{"compound": "C5H3I2N", "space_group": "Fmm2", "method": "LDA", "bulk modulus K [GPa]": 17}
{"compound": "hexagonal Zr12AlSi5C6", "space_group": "P-62m", "method": "r2SCAN", "mass density [g/cm3]": 5.636, "average nearest-neighbor distance [Å]": 2.443, "length of lattice vector a [Å]": 5.757, "c [Å]": 13.70, "mean distance d_avg of the 3 nearest atoms from the Zr site [Å]": 2.311}
{"compound": "cubic Cs2LiAlH6", "space_group": "Fm-3m", "system": "using the Rb2LiAlH6 cell parameters", "method": "HSE06+BSE", "median optical transition energy [eV]": 5.933}
{"compound": "YScSe", "space_group": "P4/nmm", "system": "+1.6% biaxial strain in the (001) plane, other dimensions held", "method": "r2SCAN", "average nearest-neighbor distance [Å]": 2.946, "smallest first-neighbour distance of scandium [Å]": 2.904, "distance from scandium to the furthest atom in its first coordination sphere [Å]": 2.910}
{"compound": "tetragonal Lu2AsO2", "space_group": "I4/mmm", "method": "HSEsol", "cell volume per atom [Å3/atom]": 16.8}
{"compound": "Mg2Pd2Ga3", "space_group": "C2/m", "system": "on the lattice of Mg2Ni2Ga3", "method": "PBEsol", "DOS within ~0.2 eV of E_F [states/eV per atom]": 0.313}
{"compound": "tetragonal NaAgGa2S4", "space_group": "I-42m", "method": "PBEsol", "remark": "doubtful", "hole effective mass (harmonic mean over directions) [mₑ]": 0.996}
{"compound": "VO2(R)", "system": "moments alternating up-down-up-down", "method": "LDA (VWN)", "ΔE vs. the state converged from a ferromagnetic initial guess [meV per V atom]": 21.73}
{"compound": "tetragonal BaPb2GaO4F", "space_group": "I4/mcm", "method": "r2SCAN", "theoretical bandgap energy [eV]": 2.44}
{"compound": "orthorhombic PbHg3Te4", "space_group": "Amm2", "method": "PET-OMat-S (machine-learned potential)", "formation energy per atom [eV atom⁻¹]": -0.15}
{"compound": "tetragonal BiFeO3", "space_group": "P4mm", "measured": "BiFeO3 (perovskite): saturation moment per atom = 0.01 μB (in a saturating field, 5 K, weak ferromagnetism of canted antiferromagnet, epitaxial film, SQUID magnetometry)", "method": "rev-vdW-DF2", "net magnetization [μB/atom]": 0.00}
{"compound": "monoclinic Sr2CaGa2As4", "space_group": "C2/m", "method": "revTPSS", "DOS within ~0.2 eV of E_F [states/eV per atom]": 0.070}
{"compound": "orthorhombic CrIn2Se2S2", "space_group": "Imma", "system": "non-spin-polarized", "method": "LDA", "remark": "doubtful: it includes the strain energy of another functional's geometry", "ΔE vs. ferromagnetic start [meV per Cr atom]": 734.5}
{"compound": "trigonal ordered Mg0.25Cd0.5Hg0.25Te", "space_group": "P3m1", "system": "ordered, space group P3m1, 30% unlike pairs", "method": "HSE06", "formation energy per atom [eV atom⁻¹]": -0.62}
{"compound": "tetragonal ZrMnPt2", "space_group": "I-4m2", "system": "up-up-down spin configuration", "method": "PBEsol", "DOS within ~0.4 eV of E_F [states/eV per atom]": 0.644, "spin polarisation of the electronic states near the Fermi level [%]": -7.49, "largest on-site spin moment [μ_B]": 3.344, "E − E(FM start) [meV per Mn atom]": 79.92}
{"compound": "orthorhombic Sr3PbH2", "space_group": "Cmcm", "system": "using the Ca3PbH2 cell parameters", "method": "HSE06", "theoretical lowest direct bandgap [eV]": 0.582, "Hill-averaged shear modulus G_H [GPa]": 25.45, "VRH Young's modulus [GPa]": 66.59, "VRH Poisson's ratio": 0.308, "polycrystalline longitudinal sound velocity [km/s]": 3.971, "polycrystalline shear wave velocity [km/s]": 2.091}
{"compound": "rhombohedral PdInSn", "space_group": "R3m", "method": "SevenNet-0 (machine-learned potential)", "cell volume per atom [Å3/atom]": 22.3}
{"compound": "Ba2Ag4In3Ga", "space_group": "P-4m2", "method": "PET-OMat-S (machine-learned potential)", "remark": "doubtful: it relaxed to a cell whose proportions differ from the given one's by over 8%", "lowest optical-branch frequency at the BZ center (negative for an imaginary mode) [cm⁻¹]": -31.38}
{"compound": "monoclinic Au5Ni4", "space_group": "C2/m", "method": "mBEEF", "remark": "doubtful: it includes the strain energy of another functional's geometry", "formation energy per atom [eV atom⁻¹]": 0.07}
{"compound": "Ir6NiRu", "space_group": "Cmmm", "system": "+2.4% biaxial strain in the (001) plane", "method": "r2SCAN", "distance from ruthenium to the furthest atom in its first coordination sphere [Å]": 2.759, "out-of-plane strain normal to (001) [%]": -1.312}
{"compound": "tetragonal AuHg2GaS4", "space_group": "I-42m", "method": "HSE06", "cell volume per atom [Å3/atom]": 23.5}
{"compound": "tetragonal YUO4", "space_group": "P4/mmm", "system": "+0.8% equibiaxial strain in (001)", "method": "HSE06", "largest on-site spin moment [μ_B]": 0.988}
{"compound": "triclinic C6H4F8N2O6", "space_group": "P-1", "method": "HSE06+D3(BJ)", "theoretical bandgap energy [eV]": 6.51}
{"compound": "TiSe2", "space_group": "P63mc", "measured": "TiSe2 (P-3m1): volume = 21.80 Å³/atom (diffraction)", "method": "rev-vdW-DF2", "cell volume per atom [Å3/atom]": 21.9}